DFT results

| crystal | space group | system | observed | functional | remark | result |
|---|---|---|---|---|---|---|
| InAg3Sb | Pmmn | - | - | PET-OMAD-S (machine-learned potential) | - | shear modulus (Hill average) 22.39 GPa; Young's modulus (Hill average) 61.24 GPa; highest zone-centre vibration of the computed cell 166.7 cm⁻¹; Poisson's ratio (Hill average) 0.367; longitudinal speed of sound in a polycrystal 3.399 km/s; transverse speed of sound in a polycrystal 1.557 km/s |
| tetragonal intermetallic CrRu₃Zn₂ | P4/mmm, no. 123 | - | - | PBEsol+DMFT | - | largest lasting moment of a d shell in the paramagnet 0.613 μB; largest instantaneous moment of a d shell 2.065 μB; mass enhancement of the quasiparticles 1.382 |
| orthorhombic HfZrTi₂Ge₈ (hafnium zirconium titanium germanide) | Pmm2, no. 25 | periodic 1/1 multilayer | - | PET-MAD-S 1.6 (machine-learned potential) | - | energy of formation -0.47 eV/atom |
| triclinic In₂H₂SeS | P1, no. 1 | periodic 1/1 multilayer | - | r2SCAN+D3(BJ) | - | energy of formation -0.45 eV/atom |
| orthorhombic Co₂PtPdCuSi | Pmm2, no. 25 | periodic 1/1 multilayer | - | MACE-MPA-0 (machine-learned potential) | - | bulk modulus 141 GPa |
| ScNiAl2 | Cmcm | - | - | rVV10 | - | density of states within about 0.4 eV of the Fermi level 0.460 states/eV per atom |
| ZrTiTe2 | P-6m2 | 4 + 4 superlattice | - | r2SCAN meta-GGA | - | energy of formation -0.88 eV/atom |
| tetragonal ordered Cd₀.₅Hg₀.₅Te | P4/mmm, no. 123 | periodic 1/1 multilayer | - | DFT (PBEsol) | - | theoretical band gap 0.00 eV |
| orthorhombic chromium(III) nitride (CrN) | Pnma, no. 62 | - | CrN (Fm-3m): volume 8.92 Å³/atom (diffraction) | PET-OMat-S (machine-learned potential) | - | volume 8.2 Å³/atom |
| MoAs2 | P63/mmc | - | - | LAK | - | reflectance at 589 nm 44.39 %; refractive index at 589 nm 4.379; extinction coefficient at 589 nm 1.602; refractive index at 193 nm 1.421; extinction coefficient at 193 nm 2.624 |
| tetragonal intermetallic CoPt₂ | I4/mmm, no. 139 | - | - | DFT (PBEsol) | - | energy of formation -0.09 eV/atom |
| YSi3 | Cmcm | - | - | PET-OMAD-S (machine-learned potential) | - | volume 18.4 Å³/atom |
| TaNb2WGa2 | P4mm | 2 + 2 superlattice | - | r2SCAN meta-GGA | - | density of states within about 0.4 eV of the Fermi level 0.617 states/eV per atom |
| tetragonal LaAuCuGaSn | P4/nmm, no. 129 | periodic 1/1 multilayer | - | PET-OMat-S (machine-learned potential) | - | elastic constant C44 39.41 GPa; highest zone-centre vibration of the computed cell 222.7 cm⁻¹; Poisson's ratio (Hill average) 0.332; longitudinal speed of sound in a polycrystal 3.598 km/s; transverse speed of sound in a polycrystal 1.804 km/s; elastic Debye temperature 216.6 K |
| Sc2Fe2CoAl | C2/m | - | - | PET-OMat-S (machine-learned potential) | - | shear modulus (Hill average) 52.52 GPa; Young's modulus (Hill average) 135.3 GPa; highest zone-centre vibration of the computed cell 402.9 cm⁻¹; Poisson's ratio (Hill average) 0.288; longitudinal speed of sound in a polycrystal 5.726 km/s; transverse speed of sound in a polycrystal 3.125 km/s |
| orthorhombic Ag₂SiTeSe₂ | Cmc2₁, no. 36 | - | - | DFT (PBEsol) | - | mean electron mass 0.08 m_e |
| trigonal ScNbCN | P3̄m1, no. 164 | periodic 4/4 multilayer | - | r2SCAN meta-GGA | - | density 6.001 g/cm³; mean distance to the nearest neighbour 2.228 Å; lattice constant a 3.132 Å; lattice constant c 21.35 Å; mean distance from N to its 6 nearest neighbours 2.244 Å; mean distance from C to its 6 nearest neighbours 2.252 Å |
| α2-trititanium aluminide | - | - | band gap 0 eV (metallic, no gap) | HISS+SOC | - | theoretical band gap 0.00 eV |
| Mn3Fe3Ge2 | Pmmn | 2 + 2 superlattice | - | PET-OMat-S (machine-learned potential) | - | energy of formation -0.11 eV/atom |
| orthorhombic intermetallic LaYMnRh₂ | Pmmn, no. 59 | periodic 2/2 multilayer | - | DFT (PBEsol) | - | density of states within about 0.4 eV of the Fermi level 0.837 states/eV per atom; spin polarisation near the Fermi level -25.16 %; largest spin moment on one atom 3.420 μB |
| tetragonal intermetallic MnVRh₂ | P4/mmm, no. 123 | periodic 1/1 multilayer | - | DFT-LDA | not the ground state; doubtful: it includes the strain energy of another functional's geometry | energy of formation -0.12 eV/atom |
| cubic cadmium metasilicate (CdSiO₃) | Pm3̄m, no. 221 | - | CdSiO3 (P21/c): volume 12.62 Å³/atom (293 K, diffraction) | MACE-MPA-0 (machine-learned potential) | - | volume 9.4 Å³/atom |
| orthorhombic Zr₆Ga₂CN | Amm2, no. 38 | periodic 2/2 multilayer | - | r2SCAN meta-GGA | - | volume 17.5 Å³/atom |
| orthorhombic La₂Ni₂Sn₂SiGe | Amm2, no. 38 | periodic 1/1 multilayer | - | DFT-LDA | - | density of states within about 0.4 eV of the Fermi level 0.429 states/eV per atom |
| PtIn2 | Fm-3m | - | volume 21.37 Å³/atom (diffraction) | MACE-MPA-0 (machine-learned potential) | - | volume 22.7 Å³/atom |
| Ni2AlSi2 | P-3m1 | - | - | r2SCAN meta-GGA | - | density 5.324 g/cm³; mean distance to the nearest neighbour 2.280 Å; lattice constant a 3.936 Å; lattice constant c 4.663 Å; mean distance from Ni to its 11 nearest neighbours 2.502 Å |
| trigonal Ca₂MgBeSb₂H₂ | P3m1, no. 156 | periodic 1/1 multilayer | - | BLYP | doubtful: it includes the strain energy of another functional's geometry | energy of formation -0.57 eV/atom |
| Sc6AsPS4 | Pmmm | 1 + 1 superlattice | - | BEEF-vdW | - | theoretical band gap 0.00 eV |
| In8BiSb | P-3m1 | 2 + 2 superlattice | - | DFT (PBEsol) | doubtful: differences from other cells or methods may come from unequal k-meshes, smearings or other settings | volume 26.5 Å³/atom |
| rhombohedral intermetallic V₃Cr₃Sn₂ | R32, no. 155 | periodic 1/1 multilayer | - | rVV10 | - | theoretical band gap 0.00 eV |
| silicon(IV) sulfide (SiS₂) | - | nanosheet, parallel bilayer, S-on-S stacking | - | rVV10 | - | binding energy of the two layers 0.241 J/m² |
| BaSrPb4 | P2/m | 1 + 1 superlattice | - | r2SCAN meta-GGA | - | volume 36.5 Å³/atom |